According to rSCAN, ordered K0.25Li0.75I [Pm-3m, #221] has a calculated VBM–CBM gap of 4.43 eV.

According to LDA, rock-salt magnesium sulphide has a calculated VBM–CBM gap of 2.59 eV.

According to HSE06@PBE, RbO3Cl [R3m, #160] (lattice parameters set to RbO3Br values) has a calculated VBM–CBM gap of 6.97 eV.

At the PBE level, white tin (elemental tin) (ε_biax = +2% in the (001) plane) shows a calculated VBM–CBM gap of 0.00 eV. In the lab, unstrained Sn (I41/amd) shows a band gap of 0 eV (a metal, no gap).

According to HSE06@PBE, 2H-tin(IV) sulfide (under 4.5 GPa pressure) has a calculated VBM–CBM gap of 1.60 eV. In the lab, SnS2 (berndtite, P-3m1) at ambient pressure shows a band gap of 2.1 eV.

At the PBE0@PBE level, BeCdSSe [P3m1, #156] (ε_biax = -2.25% in the (0001) plane) shows a calculated VBM–CBM gap of 2.37 eV.

According to r²SCAN, ZrNi2Si2 [I4/mmm, #139] has a calculated VBM–CBM gap of 0.00 eV.

According to GW (G0W0 from PBE), In2AlAs3 [I-4m2] has a calculated VBM–CBM gap of 0.99 eV.

According to PBEsol, SnSiO4 [I-4] (-2.4% uniaxial strain along [001]) has a calculated VBM–CBM gap of 3.26 eV.

According to PBE, ordered Mg0.75Zn0.25O [P4/mmm, #123] (ε_biax = -2.4% in the (001) plane) has a calculated VBM–CBM gap of 2.65 eV.

According to GLLB-SC, ordered In0.5Al0.5P [P-4m2, #115] (+1.6% strain along the [110] axis, no transverse cell relaxation) has a calculated VBM–CBM gap of 2.67 eV. Experiment gives In0.5Al0.5P (alloy, F-43m) a smallest direct gap of 2.61 eV (film, 6e+17 carriers per cm³, p-type cladding layer in laser structure, photoreflectance).

According to r²SCAN+D3(BJ), LaPb3 [Pm-3m, #221] (under 8 GPa pressure) has a calculated VBM–CBM gap of 0.00 eV. As measured, LaPb3 (Pm-3m) at ambient pressure has a band gap of 0 eV (a metal, no gap).

At the HSE06 level, boron nitride (BN) [Fm-3m, #225] shows a calculated VBM–CBM gap of 2.29 eV. In the lab, BN (hexagonal, P63/mmc) shows a band gap of 5.8 eV (298 K).

According to LDA, w-aluminium nitride has a calculated VBM–CBM gap of 4.20 eV. Measurements on it find a band gap of 6.02 eV.

At the GLLB-SC level, half-Heusler titanium cobalt antimonide shows a calculated VBM–CBM gap of 1.43 eV.

At the PBEsol level, rock-salt SrTe [Fm-3m] shows a calculated VBM–CBM gap of 1.55 eV. In the lab, SrTe (Fm-3m) shows a smallest direct gap of 3.6 eV (optical spectroscopy).

At the HSE06@PBE level, rock-salt lithium fluoride shows a calculated VBM–CBM gap of 11.42 eV. Experiment gives it a band gap of 14.2 eV (single crystal, direct).

According to rSCAN, zinc-blende CdSe [F-43m] (-1.6% biaxial strain in the (001) plane) has a calculated VBM–CBM gap of 1.00 eV. As measured, unstrained CdSe (sphalerite, F-43m) has a band gap of 1.7 eV (300 K, direct).

At the SCAN level, antiperovskite Ca3NSb (+1.2% uniaxial strain parallel to [001]) shows a calculated VBM–CBM gap of 0.58 eV.

At the HSE06 level, zinc-blende ZnS [F-43m, #216] (ε_biax = +1% in the (001) plane) shows a calculated VBM–CBM gap of 3.40 eV. Experiment gives unstrained ZnS (zincblende, F-43m) a band gap of 3.66 eV (300 K).

At the PBE0 level, cubic aluminium phosphide (under 4.5 GPa pressure) shows a calculated VBM–CBM gap of 2.91 eV. As measured, AlP (F-43m) at ambient pressure has a band gap of 2.45 eV (300 K, indirect absorption edge).

At the PBE0@PBE level, rock-salt potassium fluoride (+3% biaxial strain in (001), no Poisson relaxation) shows a calculated VBM–CBM gap of 8.85 eV. In the lab, unstrained KF (Fm-3m) shows a band gap of 10.9 eV.

According to RPBE, Mg4TlAg3 [Im-3m, #229] has a calculated VBM–CBM gap of 0.00 eV.

At the rev-vdW-DF2 level, ScCuS2 [P3m1, #156] (+0.8% uniaxial strain parallel to [0001]) shows a calculated VBM–CBM gap of 0.86 eV. As measured, unstrained ScCuS2 (P3m1) has a band gap of 2.05 eV (powder, diffuse reflection spectroscopy).

At the GW (G0W0 from PBE) level, zinc-blende aluminium arsenide [F-43m, #216] shows a calculated VBM–CBM gap of 2.02 eV. In the lab, it shows a band gap of 2.16 eV.

At the PBE0@PBE level, mercury(II) fluoride (HgF2) [Fm-3m, #225] shows a calculated VBM–CBM gap of 3.75 eV.

At the LDA level, ordered Al0.5Ga0.5N [P-4m2, #115] shows a calculated VBM–CBM gap of 2.78 eV.

At the PBE level, face-centered cubic palladium (under 2 GPa pressure) shows a calculated VBM–CBM gap of 0.00 eV. In the lab, Pd (Fm-3m) at ambient pressure shows a band gap of 0 eV (a metal, no gap).

According to rev-vdW-DF2, HfZrC2 [P4/mmm] has a calculated VBM–CBM gap of 0.00 eV.

According to mBJ, Ba2InVO6 [Fm-3m, #225] has a calculated VBM–CBM gap of 2.52 eV.

According to GW (G0W0 from PBE), B2 caesium iodide has a calculated VBM–CBM gap of 5.77 eV. Experiment gives it a band gap of 6.2 eV.

At the GW (G0W0 from PBE) level, vacancy-ordered double perovskite caesium hexachloroplumbate(IV) shows a calculated VBM–CBM gap of 3.08 eV.